First-principles data

According to PET-MAD-S 1.6 (machine-learned potential), RaCu2Cl6 (Immm) (constrained to the RaAg2Cl6 lattice) (remark: without LO-TO splitting) has a top zone-centre optical mode of 312 cm^-1.

According to DSH, hexagonal La2O3 (P-3m1) has a calculated band-gap energy of 6.47 eV. Experiment gives it a band gap of 5.4 eV (single crystal, optical absorption edge).

According to HSEsol, Sn4PbGeSi2 (Cm) ((001)-plane biaxial strain: +3%, cell clamped out of plane) has a calculated band-gap energy of 0.00 eV.

At the hybrid DFT (HSE06) level, MnOsAl (P4/nmm) (+1% strain applied along the [100] axis) shows a lowest Γ-point phonon frequency excluding acoustic modes (imaginary reported as negative) of 126.3 cm^-1.

At the DFT-PBEsol level, CaYCuSe3 (Cmcm) (remark: doubtful) shows an ε_s of 18.0.

At the DFT (r2SCAN) level, Mg2ZnO3 (P4/nmm) (-1.5% uniaxial strain along [100]) shows a calculated smallest direct gap of 3.895 eV.

At the hybrid DFT (HSE06) level, HgInCl (F-43m) shows a calculated smallest direct gap of 2.339 eV.

At the DFT-PBEsol level, Li3AlGa2O6 (P-31m) shows an arithmetic mean of the Voigt and Reuss shear moduli of 61.15 GPa, a Young's modulus (Voigt–Reuss–Hill average) of 158.8 GPa and a Poisson's ratio ν_H in the Hill approximation of 0.298.

According to DFT (r2SCAN), Au2AgZn (P4/mmm) (pressure: 12 GPa) has a lowest Γ-point phonon frequency excluding acoustic modes (imaginary reported as negative) of 76.91 cm^-1.

At the DFT (r2SCAN) level, KPt2Se3 (R-3m) shows a lowest Γ-point phonon frequency excluding acoustic modes (imaginary reported as negative) of 52.21 cm^-1.

According to LDA (VWN), AgPtNiZn (I-4m2) (constrained to the MgPtNiZn lattice) has a DOS within ~0.2 eV of E_F of 0.514 states/eV per atom, a Fermi-surface average of v_F of 5.266 10⁵ m/s and a largest atomic spin magnetic moment of 0.000 Bohr magnetons.

At the HISS level, Ga2Al3P4As (Imm2) shows a calculated band-gap energy of 2.49 eV.

At the SevenNet-l3i5 (machine-learned potential) level, Hf2Zr4Ni5Ru (I4mm) shows a Γ-point frequency of the computational cell's topmost phonon branch of 198.7 cm^-1.

At the DFT-PBEsol level, Pb2Sn2HgSe5 (Cm) (constrained to the Pb2Sn2HgS5 lattice) (remark: without LO-TO splitting) shows a top zone-centre optical mode of 215 cm^-1.

According to SG4, MoWSi2C4 (P3m1) has an atomic volume of 11.3 A^3/atom.

According to PBEsol+DMFT, W2RhAl (I4/mmm) has a largest long-lived d-shell local moment in the paramagnetic state of 0.044 Bohr magnetons, a maximum short-time (τ = 0) d-shell moment of 1.214 Bohr magnetons and a quasiparticle mass enhancement of 1.031.

According to rev-vdW-DF2, NbVN2 (P-6) has a DOS within ~0.4 eV of E_F of 0.202 states/eV per atom.

According to BEEF-vdW, MgNbZn2 (Fm-3m) has a lowest Γ-point phonon frequency excluding acoustic modes (imaginary reported as negative) of 157.2 cm^-1.

According to DFT-PBEsol, MgZn5O6 (P-3m1) has an effective mass of electrons of 0.21 mₑ.

According to vdW-DF2, SnMgSe2 (P63mc) has a calculated band-gap energy of 1.07 eV.

At the rev-vdW-DF2 level, HfTe2 (P63mc) (+1% biaxial strain in the (0001) plane) shows an atomic volume of 30.9 A^3/atom.

According to M08-SO, Ag2B2S3Se (C2) has a calculated band-gap energy of 4.95 eV.

At the DFT-PBEsol level, Na2ThP2 (P-3m1) (+4.5% axial strain along [0001] at fixed cross-section) shows a lowest Γ-point phonon frequency excluding acoustic modes (imaginary reported as negative) of 118.4 cm^-1, a mean clamped-ion dielectric constant of 9.690 and a long-wavelength refractive index n_∞ averaged over polarisation directions of 3.113.

At the r2SCAN+SOC level, LiCuHgSiS4 (I-4) shows a formation energy per atom of -0.77 eV per atom.